LiCu2Ge (Fm-3m): theory against experiment

Volume: expt.: 12.78 Å³/atom (diffraction) | calculated: MS2 12.26 Å³/atom; PET-OMat-S (machine-learned potential) 12.78 Å³/atom; PBE 12.88 Å³/atom; PET-OMAD-S (machine-learned potential) 12.22 Å³/atom; PBEsol 12.26 Å³/atom; LDA 11.86 Å³/atom; AM05 12.24 Å³/atom; HSE06 12.76 Å³/atom; r²SCAN+rVV10 12.26 Å³/atom; r²SCAN 12.41 Å³/atom; r²SCAN-L 12.61 Å³/atom
Lattice constant a: expt.: 5.892 Å (diffraction) | calculated: r²SCAN 5.831 Å; PBEsol 5.812 Å